DFT results

| crystal | symmetry | case | measured | functional | remark | result |
|---|---|---|---|---|---|---|
| Hf5Fe4Ga | P4/mmm | - | - | MACE-MPA-0 (machine-learned potential) | - | lowest optical phonon at the zone centre (negative if imaginary) 38.45 cm⁻¹ |
| HfV4Mo | Cmmm | - | - | PET-OMat-S (machine-learned potential) | without LO-TO splitting | highest zone-center phonon 273 cm-1 |
| NaHTe | P4/nmm | - | - | DFT-LDA | - | extinction coefficient at 193 nm 1.821 |
| RuBi2 | Pnnm | - | - | DFT-LDA | - | volume 23.1 Å³/atom |
| Sc3Pd2Al4 | P-6 | - | - | r2SCAN meta-GGA | - | bulk modulus 106 GPa |
| LaRhP | I4_1md | - | - | PBEsol+DMFT | - | largest lasting moment of a d shell in the paramagnet 0.064 μB; largest instantaneous moment of a d shell 1.177 μB; mass enhancement of the quasiparticles 1.057 |
| TaCo2Ni | I-4m2 | +3% shear strain between [100] and [001] | - | HSE06 hybrid DFT | - | density of states within about 0.2 eV of the Fermi level 0.329 states/eV per atom; spin polarisation near the Fermi level -16.69 %; largest spin moment on one atom 2.011 μB; energy relative to the unstrained cell 4.658 meV/atom; shear stress 3.936 GPa |
| Zr2Ni2Cu | C2/c | - | - | r2SCAN meta-GGA | - | density 7.854 g/cm³; mean distance to the nearest neighbour 2.500 Å; lattice constant a 8.800 Å; lattice constant b 5.119 Å; lattice constant c 7.138 Å; β of the conventional cell 107.1 ° |
| Hf2Pt3Cu3 | Pmmm | at 6 GPa | - | PET-OMAD-S (machine-learned potential) | - | volume 14.5 Å³/atom |
| Mn2Co2Al7 | C2/m | - | - | GGA-PBEsol | doubtful: this method may have relaxed the cell to another structure than the given one | magnetic moment 0.02 μB/atom |
| SiSe2 | P6_3/mmc | - | - | BEEF-vdW | doubtful: it relaxed to a cell whose proportions differ from the given one's by over 8% | density of states within about 0.2 eV of the Fermi level 0.357 states/eV per atom; energy relative to the C2221 structure 398.4 meV/atom |
| RuPd2NiSi4 | Pm | - | - | SevenNet-l3i5 (machine-learned potential) | without LO-TO splitting | highest zone-center phonon 393 cm-1 |
| Ca2GeO4 | P2_1/c | - | - | r2SCAN meta-GGA | - | electron effective mass 0.44 m_e |
| InTlCl6 | R-3 | - | - | DFT-LDA | - | electron effective mass 0.39 m_e |
| B20 MnSi | P2_13 | - | volume 11.82 Å³/atom (diffraction) | r2SCAN meta-GGA | doubtful | volume 11.9 Å³/atom |
| La3CuTiSe7 | P6_3 | - | - | r2SCAN meta-GGA | - | volume 26.0 Å³/atom |